Sc2InAlO6 (R3) was studied in GGA-PBE, where its calculated widest gap near the Fermi level equals 3.439 eV and its calculated gap between filled and empty levels equals 3.439 eV. Within PBE+D4, Hg substituting for Ag (9-fold site) in Ag5O6I (R-3c) (1 in 10) is found to have a calculated widest gap near the Fermi level of 0.289 eV and a calculated gap between filled and empty levels of 0.000 eV. Experimentally, undoped Ag5O6I (R-3c) has a band gap of 1.4 eV (optical). Within HSE03, wurtzite ZnO (P63mc) is found to have a calculated widest gap near the Fermi level of 2.308 eV and a calculated gap between filled and empty levels of 2.308 eV. Measurements on it find a band gap of 3.3 eV (hexagonal). Within HSE06+D3(BJ), V_N⁰ (next to 3 Al and 1 Ga) in gallium aluminum nitride Ga2AlN3 (P6_3mc) (supercell of 48 atoms) is found to have a calculated widest gap near the Fermi level of 2.539 eV, a calculated gap between filled and empty levels of 0.000 eV, a net spin moment of the cell of 1 μB and a largest spin moment on one atom of 0.029 μB. As measured, Ga2AlN3 (alloy, P63mc) has a band gap of 4.09 eV (film, photoluminescence peak). Within GGA-PBEsol, zirconium(IV) sulfide (ZrS2) (P2_1/c) is found to have a calculated widest gap near the Fermi level of 0.485 eV and a calculated gap between filled and empty levels of 0.485 eV. Experimentally, ZrS2 (1T, P-3m1) has a band gap of 1.7 eV. Rb substituting for K in perovskite KMgF3 (Pm-3m) (1 in 7) was studied in PBE+D3(BJ), where its calculated widest gap near the Fermi level equals 7.418 eV and its calculated gap between filled and empty levels equals 7.418 eV. the magnesium cadmium zinc sulfide MgCd4ZnS6 (P3m1) was studied in HSE06@PBE, where its calculated widest gap near the Fermi level equals 2.325 eV and its calculated gap between filled and empty levels equals 2.325 eV. Within r²SCAN+D3(BJ)-ATM, V_Si⁰ in SnSiO4 (C222_1) (supercell of 24 atoms) is found to have a calculated widest gap near the Fermi level of 1.214 eV and a calculated gap between filled and empty levels of 1.214 eV.